| Compound | Symmetry | System | Theory | Remark | Result | lab value |
|---|---|---|---|---|---|---|
| Ni2Ir3La | P6/mmm | - | DFT-PBEsol | - | second-order elastic constant C33 370.7 GPa; second-order elastic constant C44 101.2 GPa; Drude plasma energy ħω_p averaged over directions 4.719 eV; Drude ħω_p (ab-plane component) 4.909 eV; Drude plasma frequency for light polarized along c 4.314 eV; (ρλ)_avg over directions 9.495 10⁻¹⁶ Ω m² | - |
| ErCu4Zn | F-43m | - | DFT-HSE06 | - | mean density of states in a window of roughly ±0.2 eV centred on EF 0.370 states/eV per atom; spin polarization near the Fermi level -0.43 %; largest on-site spin moment 3.022 μB | - |
| cubic antiperovskite Ca3GeO | Pm-3m | +1.5% uniaxial deformation along [001] | SCAN0 | - | calculated bandgap 1.3 eV | Ca3GeO (Imma): optical gap = 0.8 eV (from a Tauc plot for a direct gap, at room temperature, by diffuse reflectance, on a pressed powder) |
| Al2Zn2La | P4/mmm | - | DFT-PBEsol | - | mean density of states in a window of roughly ±0.2 eV centred on EF 0.290 states/eV per atom; Hill-averaged shear modulus GH 63.45 GPa; modulus of elasticity (Hill average) 151.4 GPa; second-order elastic constant C11 152.2 GPa; second-order elastic constant C12 34.64 GPa; second-order elastic constant C13 54.57 GPa | - |
| Ga2ZnCu2Mg | P-3m1 | - | BEEF-vdW | - | V/N 16 Å³/atom | - |
| Pd5Ru | P-62m | +3% uniaxial deformation along [11-20] | DFT-HSE06 | - | softest optical mode frequency at q = 0 (negative if unstable) -339.4 1/cm | - |
| Sn4Cu2In | R-3m | - | DFT-r2SCAN | - | calculated density 7.408 g/cm3; mean nearest-neighbour distance 2.754 angstrom; cell parameter a 4.479 angstrom; c-axis lattice parameter 27.74 angstrom; ⟨d⟩ from the In site to its 8 NNs 3.027 angstrom | - |
| Zn2Hg2MgTe5 | Imm2 | - | DFT (LDA) | - | hole effective mass mh* harmonically averaged over directions 0.130 mₑ | - |
| SnPb4S4Se | R-3m | - | GAM | - | softest optical mode frequency at q = 0 (negative if unstable) -75.92 1/cm | - |
| Sn2AgCdSr | I-4m2 | - | DFT-PBEsol | - | c-axis resistivity scaling figure of merit (ρ0λ) 29.09 10⁻¹⁶ Ω m² | - |
| LiTi | P4/nmm | - | DFT-PBEsol | - | mean density of states in a window of roughly ±0.2 eV centred on EF 0.928 states/eV per atom; average Fermi velocity 2.672 10⁵ m/s; Drude plasma energy ħω_p averaged over directions 3.862 eV; Drude ħω_p (ab-plane component) 3.850 eV; Drude plasma frequency for light polarized along c 3.885 eV; (ρλ)_avg over directions 12.20 10⁻¹⁶ Ω m² | - |
| Y2CuIn | Fm-3m | - | DFT-r2SCAN | - | bulk elastic modulus 67 GPa | - |
| AuK3O2 | Ibam | cell parameters taken from K3AgO2 | SevenNet-l3i5 (machine-learned potential) | - | softest optical mode frequency at q = 0 (negative if unstable) 19.66 1/cm | - |
| CsRbLi2S2 | P4mm | - | PET-MAD-S 1.6 (machine-learned potential) | - | bulk elastic modulus 22 GPa | - |
| NbTaSr2O7 | Cm | under biaxial strain of -4.5% in the (001) plane, other dimensions fixed | DFT-PBEsol | without LO-TO splitting | top zone-centre optical mode 941 1/cm | - |
| SrGaP | P3m1 | - | DFT-PBEsol | - | bulk elastic modulus 47 GPa | - |
| Sc4PAsSb2 | P2/m | - | DFT-HSE06 | - | calculated bandgap 0.0 eV | - |
| SnCSi | Imm2 | +2.4% biaxial strain in the (001) plane | DFT-PBEsol | - | calculated bandgap 0.0 eV | - |
| TlAgTe | P-6m2 | - | DFT-PBEsol | - | bulk elastic modulus 36 GPa | - |
| Ta2Mn3Si | R-3m | - | DFT-r2SCAN | - | softest optical mode frequency at q = 0 (negative if unstable) 148.7 1/cm | - |
| In3MgBa | I-4m2 | - | OFR2 | - | V/N 29 Å³/atom | - |
| GaCuPt | P6_3/mmc | - | DFT-r2SCAN | - | V/N 14 Å³/atom | - |
| Ag4SrBaGe2Si2 | Amm2 | under biaxial strain of +4.5% in the (001) plane, other dimensions fixed | DFT-r2SCAN | - | softest optical mode frequency at q = 0 (negative if unstable) 35.18 1/cm | - |
| Ru4Sr2Si3Ge | Amm2 | - | optB86b-vdW | - | calculated bandgap 0.0 eV | - |